Computed values

1. TlBiS3 (Pnma): r2SCAN+rVV10 volume 25.4 Å³/atom
2. Ti3V3Sn2 (R32): r²SCAN volume 16.9 Å³/atom
3. CaVO3 (Pnma): r²SCAN volume 13.8 Å³/atom
4. NaLiSO4 (lithium sodium sulfate) (Cc): HSE volume 12.6 Å³/atom; vs measured: NaLiSO4 (P31c): volume = 11.83 Å³/atom (296 K, diffraction)
5. MnHfF8 (C2/c): HSE theoretical VBM–CBM gap 4.71 eV
6. alpha-hafnium nitride bromide: HSE theoretical minimum direct band gap 3.22 eV
7. Ti4Fe3Rh (Im-3m): r²SCAN formation energy from the elements -0.37 eV/atom
8. pyrite-type platinum dibismuthide: r²SCAN K_0 92 GPa
9. monoclinic manganese metavanadate: r2SCAN+U shear elastic modulus 46 GPa, Young's modulus 117 GPa
10. Tl3BaInTe3 (Fmm2): r2SCAN+rVV10 volume 35.0 Å³/atom
11. NaNi2TeO6 (P1): r2SCAN+rVV10 theoretical minimum direct band gap 0.71 eV
12. K2BeS2 (P21/c): HSE theoretical VBM–CBM gap 3.88 eV